DFT results

crystal & symmetry & case & functional & theoretical band gap [eV] & observed \\
\hline
BaSe2S & P-421m & start: HSE06 & GW (G0W0@HSE06) & 2.6 & - \\
CrCd$_{3}$Hg$_{8}$Te$_{12}$ & P1, no. 1 & - & DFT-HSE06 & 0.3 & - \\
raspite (lead tungstate) & P2$_{1}$/c, no. 14 & - & DFT-HSE06 & 3.9 & optical gap 3.75 eV (6 K, exciton band from reflectance with Kramers-Kronig analysis) \\
MoZnSr$_{2}$O$_{6}$ & P2$_{1}$/c, no. 14 & - & an optimally tuned hybrid with spin-orbit coupling & 4.0 & MoZnSr2O6 (I4/m): band gap 2.7 eV (powder, diffuse reflectance) \\
CaAl2Si2-type Cd$_{2}$BaAs$_{2}$ & - & - & DFT-HSE06 & 1.0 & band gap 0.4 eV (CaAl2Si2-type trigonal, ceramic, four-probe electrical resistivity versus temperature) \\
In$_{2}$Ag$_{2}$Te$_{3}$Se & C2, no. 5 & - & DFT-HSE06 & 0.9 & - \\
Ag32Sn7WSe32 & Cm & - & r2SCAN+rVV10 & 0.0 & - \\
CaAs$_{2}$O$_{6}$ & P$\bar{3}$1m, no. 162 & - & an optimally tuned hybrid with spin-orbit coupling & 7.0 & - \\
CsPI$_{3}$ & P2$_{1}$/c, no. 14 & - & G0W0 with spin-orbit coupling & 3.1 & - \\
OsSc$_{6}$O$_{12}$ & R$\bar{3}$, no. 148 & - & DFT-r2SCAN & 0.2 & - \\
CdNa$_{2}$F$_{4}$ & Pbam, no. 55 & - & DFT-HSE06 & 6.1 & - \\
MgSr$_{3}$Ge$_{2}$O$_{8}$ & C2/c, no. 15 & - & DFT-HSE06 & 5.7 & - \\
Zn$_{4}$CsP$_{3}$ & P4/mmm, no. 123 & - & DD-r2SCANH with spin-orbit coupling & 1.0 & - \\
Chevrel-phase Mo$_{3}$S$_{4}$ & - & - & DFT-r2SCAN & 0.0 & band gap 0 eV (Mo6PbS8 type, a metal, no gap) \\
Hf$_{4}$CaSr$_{23}$O$_{32}$ & Cmmm, no. 65 & - & G0W0 with spin-orbit coupling & 5.8 & - \\
Zr$_{8}$AlGe$_{7}$O$_{32}$ & I$\bar{4}$, no. 82 & - & DFT-HSE06 & 0.0 & - \\